DFT results

Ge3N4 (I-43d) | DFT-PBEsol | calculated Vickers hardness (empirical relation): 15.16 GPa | longitudinal wave velocity of the polycrystalline aggregate: 7.499 km s⁻¹ | polycrystalline transverse sound velocity: 4.177 km s⁻¹ | elastic Debye temperature θ_D: 617.2 K [expt.: Ge3N4 (Fd-3m): Vickers hardness = 25 GPa (load 5 N)]
Al2B4SbPAs4 (Cm) | DFT-HSE06 | calculated Vickers hardness (empirical relation): 12.32 GPa | longitudinal wave velocity of the polycrystalline aggregate: 6.924 km s⁻¹ | polycrystalline transverse sound velocity: 4.239 km s⁻¹ | elastic Debye temperature θ_D: 544.6 K
Sn3SiGe2N8 (Cm) | DFT-PBEsol | calculated Vickers hardness (empirical relation): 18.49 GPa | longitudinal wave velocity of the polycrystalline aggregate: 7.381 km s⁻¹ | polycrystalline transverse sound velocity: 4.265 km s⁻¹ | elastic Debye temperature θ_D: 628.1 K
Al6SbPAs4 (Cm) | DFT-PBEsol | calculated Vickers hardness (empirical relation): 5.744 GPa | longitudinal wave velocity of the polycrystalline aggregate: 5.782 km s⁻¹ | polycrystalline transverse sound velocity: 3.239 km s⁻¹ | elastic Debye temperature θ_D: 375.0 K